Computed values

With PET-OMAD-S (machine-learned potential), we obtain for NbTi in Pm-3m a V/N of 16.8 Å3/atom. With r2SCAN, we obtain for InN₂Sc in Amm2 a cell length a of 4.591 angstrom, a b of 4.592 angstrom, a c-axis lattice parameter of 13.78 angstrom, a crystallographic density Dx of 6.440 g/cm^3 and an avg. NN distance rNN of 2.262 angstrom. With MACE-MPA-0 (machine-learned potential), we obtain for orthorhombic barium titanium oxide a V/N of 13.5 Å3/atom. In the lab, it shows a volume of 12.87 Å³/atom (diffraction). Calculations on AsNa₃Se₃ in R3c (in the Ag₃AsSe₃ lattice) with PBEsol yield a hole effective mass (harmonic mean over directions) of 1.945 mₑ. Calculations on AsCuMn₂Se₄ in Cm (+2% isotropic strain within the (001) plane) with PBEsol yield a cell length a of 14.17 angstrom, a b of 4.111 angstrom, a c-axis lattice parameter of 6.319 angstrom, a crystallographic density Dx of 5.125 g/cm^3, an avg. NN distance rNN of 2.412 angstrom and a shortest Mn–neighbor distance in the first coordination shell of 2.416 angstrom. Calculations on GeSn in P-6m2 (+2% isotropic strain within the (11-20) plane) with PET-OMat-S (machine-learned potential) yield a V/N of 31.0 Å3/atom. Calculations on AlNb₄Te₈ in F-43m with optB88-vdW (remark: doubtful) yield a DOS within ~0.4 eV of EF of 0.595 states/eV per atom. With LDA, we obtain for Cu₇Mo₆ in R-3m (+3% isotropic strain within the (0001) plane) a DOS within ~0.4 eV of EF of 0.806 states/eV per atom, a strain energy per atom of 29.65 meV/atom and a half-trace of the in-plane stress tensor (compression negative) of 11.78 GPa.